Compound	Symmetry	System	Method	Cell volume per atom [Å3/atom]	measured
CdSe2Zn	#26	-	DFT-LDA	24.1	-
Ba6SSe3Te2	#12	-	r²SCAN	38.5	-
I2NiSe6	#2	-	DFT-LDA	24.9	-
Pd2SrZr	#123	biaxially strained by -0.5% in the (001) plane	rev-vdW-DF2	22.0	-
K3Ca2F7	I4/mmm	-	PET-MAD-S 1.6 (machine-learned potential)	17.8	-
GeRu2Sn	#123	-	SCAN+rVV10	14.8	-
AgSe2Tl	#166	-	mBEEF	23.5	AgSe2Tl (P-31m): volume 28.01 Å³/atom (diffraction)
yttrium niobate	#13	ε_[100] = +2.4%, uniaxial	GGA-PBEsol	12.1	unstrained YNbO4 (C2/c): volume 12.36 Å³/atom (diffraction)